Computed values

compound & symmetry & case & method & remark & resistivity at 300 K [μΩ cm] & experiment \\
\hline
TaWMoP3 & Cm & - & r²SCAN & - & 18 & - \\
Ti3MoCu2 & P-3m1 & - & r²SCAN & - & 44 & - \\
Cu3Si (tricopper silicide) & I4/mmm & - & PBEsol & - & 6 & Cu3Si (phase not stated): resistivity = 53 μΩ cm (film, 293 K) \\
TiNiB4 & Cmmm & - & PBEsol & - & 41 & - \\
TaW2Nb & Pm & keeping the TaW2Mo lattice & r²SCAN & - & 7 & - \\
Sr2IrPdN2 & Pmmm & - & PBEsol & doubtful & 5 & - \\
bcc molybdenum & - & uniaxially strained by +1% along [110] & r²SCAN & - & 5 & unstrained Mo (bcc, Im-3m): resistivity = 5 μΩ cm (298 K) \\
ZrIn6 & Fm-3m & - & PBEsol & doubtful: two programs disagree under PBEsol & 33 & - \\
Ir5In & P-62m & - & PBEsol & - & 32 & - \\
ReO3 & P4/mmm & - & PBEsol & - & 5 & ReO3 (Pm-3m): resistivity = 6.95 μΩ cm (300 K) \\
La2CuZn & Pmm2 & - & PBEsol & - & 65 & - \\
YTi2Ge2 & I4/mmm & - & PBEsol & - & 30 & - \\
ScIr3Al2 & P4/mmm & - & PBEsol & - & 8 & - \\
HfTi3N4 & Pm-3m & - & PBEsol & - & 17 & - \\
Mg2IrAl3 & R-3m & - & PBEsol & - & 23 & - \\
NbW & Cmmm & - & r²SCAN & - & 5 & - \\
TiIn & P4/mmm & keeping the TiAl lattice & PBEsol & - & 10 & - \\
NbMoCu2Al4 & P-4m2 & - & PBEsol & - & 48 & - \\
HfPdGe & P-6m2 & - & PBEsol & - & 25 & - \\
V2Pt3Ir3 & P-6m2 & - & PBEsol & - & 33 & - \\
MoSi2-type Zr2Pd & I4/mmm & - & r²SCAN & - & 20 & - \\
Ni6Ge2Si & P-62m & (0001)-plane biaxial strain: +2%, cell clamped out of plane & PBEsol & - & 18 & - \\
CaMgAu2Si & I-4m2 & keeping the CaMgAu2Al lattice & PBEsol & - & 30 & - \\
Zr2NbC2 & C2/c & keeping the Ta2NbC2 lattice & r²SCAN & - & 34 & - \\
rutile-type iridium oxide & - & ε_biax = -1.2% in the (110) plane & r²SCAN & - & 8 & unstrained IrO2 (P42/mnm): resistivity = 50 μΩ cm (300 K) \\
PdAg3 & I4/mmm & - & PBEsol & - & 2 & - \\
CaAg2Si2 & I4/mmm & - & r²SCAN & - & 9 & - \\
TiNbGaC & P-6m2 & - & r²SCAN & - & 31 & - \\
Cu (copper) & Fm-3m & ε_biax = +1.5% in the (110) plane & PBEsol & - & 2 & unstrained Cu (Fm-3m): resistivity = 1.68 μΩ cm (bulk) \\
Ti2TaNbC4 & Pmmm & - & PBEsol & - & 16 & - \\
WGeSi & Cmmm & - & PBEsol & - & 17 & - \\
TiAl5 & R-3c & - & r²SCAN & - & 38 & - \\